Calculated properties

RaCaScPO6 (space group No. 216), using the RaCaScSbO6 cell parameters by hybrid DFT (HSE06) => computed smallest valence-to-conduction band gap at the same k-point 4.491 eV
Zn5SeTe4 (space group I-4) by GLLB-SC => computed smallest valence-to-conduction band gap at the same k-point 2.074 eV
ScO2 (space group C2/m), +1.2% biaxial strain in the (001) plane by hybrid DFT (HSE06) => computed smallest valence-to-conduction band gap at the same k-point 5.457 eV, E(ε) − E(0) 2.915 meV/atom, average in-plane stress (tensile positive) 3.633 GPa
SrAuO2 (space group No. 12), uniaxially strained by -1.5% along [010] by r2SCAN0 => computed smallest valence-to-conduction band gap at the same k-point 3.987 eV
MgHg2S3 (space group No. 9), uniaxially strained by -2.4% along [010] by DFT (r2SCAN) => computed smallest valence-to-conduction band gap at the same k-point 1.018 eV
BiSe2 (space group No. 2), under an applied pressure of 1 GPa by GAM => computed smallest valence-to-conduction band gap at the same k-point 0.421 eV
half-Heusler TiNiGe (space group F-43m), +2.4% uniaxial strain along [111] by HSEsol => computed smallest valence-to-conduction band gap at the same k-point 1.688 eV, orientationally averaged effective hole mass (harmonic average) 0.720 m₀, E(ε) − E(0) 7.083 meV/atom, uniaxial stress σ (positive in tension) 6.394 GPa
C2H5O3Re (space group No. 14), under an applied pressure of 3 GPa by B1WC => computed smallest valence-to-conduction band gap at the same k-point 4.870 eV
SrGaBO4 (space group Pnma) by DFT (r2SCAN) => computed smallest valence-to-conduction band gap at the same k-point 4.424 eV
GaAl4P2As3 (space group No. 160), +1.8% [11-20]/[0001] shear strain by hybrid DFT (HSE06) => computed smallest valence-to-conduction band gap at the same k-point 2.505 eV, E(ε) − E(0) 0.955 meV/atom, σ_shear 0.766 GPa
CAl4I6O (space group No. 160) by HSEsol => computed smallest valence-to-conduction band gap at the same k-point 2.489 eV, orientationally averaged effective hole mass (harmonic average) 0.840 m₀
Bi4As2Se3 (space group No. 164), under uniaxial strain of +1.5% in the [1-100] direction, other dimensions fixed by r2SCAN+D4 => computed smallest valence-to-conduction band gap at the same k-point 0.620 eV
CO2 phase III, ε_biax = +0.75% in the (010) plane by r2SCAN+D3(BJ) => computed smallest valence-to-conduction band gap at the same k-point 7.814 eV
C6N4 (space group No. 215) by r2SCAN+D3(BJ) => computed smallest valence-to-conduction band gap at the same k-point 4.673 eV
CH3N3O2S (space group No. 2), under an applied pressure of 0.5 GPa by MGGAC => computed smallest valence-to-conduction band gap at the same k-point 4.984 eV
SnSe (space group No. 87), +1.6% biaxial strain in (001), no Poisson relaxation by DFT (r2SCAN) => computed smallest valence-to-conduction band gap at the same k-point 1.570 eV [measured: unstrained SnSe (orthorhombic (GeS-type, Pnma)): smallest direct gap 1.07 eV (single crystal, 20 K, photoreflectance)]
InSbTe3 (space group No. 36) by HSE06+D3 => computed smallest valence-to-conduction band gap at the same k-point 1.215 eV
Pt8SeS7 (space group P1), +1.6% uniaxial strain along [010], other dimensions held by DFT (r2SCAN) => computed smallest valence-to-conduction band gap at the same k-point 0.385 eV
InGaAlSb3 (space group No. 8) by GW (G0W0 from r2SCAN) (remark: doubtful: the k-mesh, or the interpolation on it, may be too coarse) => computed smallest valence-to-conduction band gap at the same k-point 1.148 eV
Ge2ZrF8 (space group No. 12) by hybrid DFT (HSE06) => computed smallest valence-to-conduction band gap at the same k-point 5.683 eV
Cu2ZnGeSe4 (space group Pmn21), -0.8% biaxial strain in the (100) plane by hybrid DFT (HSE06) => computed smallest valence-to-conduction band gap at the same k-point 1.007 eV [measured: unstrained Cu2ZnGeSe4 (I-4): band gap 1.38 eV (powder, diffuse reflectance)]
Nb2Re2S7Te (space group No. 6) by r2SCAN+rVV10 => computed smallest valence-to-conduction band gap at the same k-point 1.263 eV
BaCdAsF (space group No. 129) by GLLB-SC => computed smallest valence-to-conduction band gap at the same k-point 1.667 eV
Ba3Ga2O6 (space group I4/mmm), at 10 GPa by MGGAC => computed smallest valence-to-conduction band gap at the same k-point 2.399 eV
La2PbI2 (space group R-3m), -1% biaxial strain in the (001) plane by PBEsol+D3(BJ) => computed smallest valence-to-conduction band gap at the same k-point 0.307 eV
MgAsP (space group No. 21), +1.5% [001]/[010] shear strain by hybrid DFT (HSE06) => computed smallest valence-to-conduction band gap at the same k-point 1.756 eV, optical transition energy (median) 4.959 eV, E(ε) − E(0) 0.493 meV/atom, σ_shear 0.457 GPa
Ge2Sb4SeTe7 (space group Pm), +2.25% shear strain between [010] and [001] by evGW@r2SCAN (remark: doubtful) => computed smallest valence-to-conduction band gap at the same k-point 0.418 eV
Tl2PdF3Br (space group Amm2) by WC => computed smallest valence-to-conduction band gap at the same k-point 1.086 eV
AgBC4As4 (space group P-43m) by HSE03 => computed smallest valence-to-conduction band gap at the same k-point 3.383 eV, orientationally averaged effective hole mass (harmonic average) 2.285 m₀, optical transition energy (median) 4.737 eV
Ge7Si (space group P-4m2), -2.4% biaxial strain in the (001) plane, other dimensions held by DFT (r2SCAN) => computed smallest valence-to-conduction band gap at the same k-point 0.804 eV
SnPt4S3Se7 (space group No. 156) by HSE06+D3(BJ) => computed smallest valence-to-conduction band gap at the same k-point 1.128 eV
HfGeSeTe3 (space group No. 36) by revPBE0 => computed smallest valence-to-conduction band gap at the same k-point 1.738 eV